DFT results

Measurements on Na3PS4 (P-421c) find a band gap of 4.05 eV (powder, UV-vis diffuse reflectance).
Q: What does G0W0 with the Bethe-Salpeter equation (from r2SCAN) give for α-sodium tetrathiophosphate?
A: The calculated optical gap by G0W0 and the Bethe-Salpeter equation is 3.96 eV, the energy of the lowest direct exciton by G0W0 and the Bethe-Salpeter equation is 3.96 eV and the calculated binding energy of the exciton that the optical gap counts is 0.52 eV.

Task: estimate the r2SCAN linear response, mean field result for rock-salt nickelous oxide.
Answer: mean-field Néel temperature by linear response 587 K